Calculations on La3YSc4Sb4 (I4mm) with LDA yield a density of states within about 0.4 eV of the Fermi energy of 1.162 states/eV per atom.
Calculations on CsNaCdS<sub>2</sub> (P3m1) with HLE17 yield a conduction-band effective mass of 0.33 m_0.
Calculations on Pt<sub>2</sub>CuAl (Cmmm) with PET-MAD-S 1.6 (machine-learned potential) yield a formation enthalpy of -0.72 eV/atom.
Calculations on Ag2LiSbTe4 (I-42m) with PBEsol yield a lowest optical phonon frequency at Γ (imaginary shown as negative) of 11.87 cm-1.
With HSE06, we obtain for ordered K<sub>0.8</sub>Li<sub>0.2</sub>I (R-3m) a computed band gap of 4.80 eV.
Calculations on chalcopyrite CuGaS2 (I-42d) with r2SCAN yield a computed band gap of 1.25 eV. In experiments on it, the band gap is 2.4 eV (chalcopyrite).
Calculations on PbB<sub>2</sub>Se<sub>3</sub>S (C2) with r2SCAN yield a m<sub>h</sub>* (harmonic average over directions) of 0.488 m_0, a highest Γ-point phonon frequency of the simulation cell of 731.0 cm-1 and an energy relative to the composition-weighted average of PbB<sub>2</sub>Se<sub>4</sub> and PbB<sub>2</sub>S<sub>4</sub> in their I422 forms of 3.158 meV atom⁻¹.
Calculations on NbAu<sub>3</sub> (P6<sub>3</sub>/mmc) with PBEsol (remark: without LO-TO splitting) yield a highest phonon wavenumber at q = 0 (without LO–TO splitting) of 191 cm-1.
With rev-vdW-DF2, we obtain for Ir<sub>2</sub>ZnGa (P4/mmm) a formation enthalpy of -0.31 eV/atom.
With SevenNet-l3i5+D3(BJ) (machine-learned potential), we obtain for CsCuC<sub>2</sub> (P4<sub>2</sub>/mmc) a formation enthalpy of 0.32 eV/atom.
Calculations on MgHg<sub>6</sub>Se<sub>6</sub>Te (R3m) with HISS yield a computed smallest valence-to-conduction band gap at the same k-point of 0.360 eV.
Calculations on Pb2HfZrO6 (R3) with r2SCAN yield a direction-averaged optical dielectric constant of 4.432, a zero-frequency electronic refractive index (directional average) of 2.105 and a refractive index difference n<sub>e</sub> − n<sub>o</sub> of -0.133.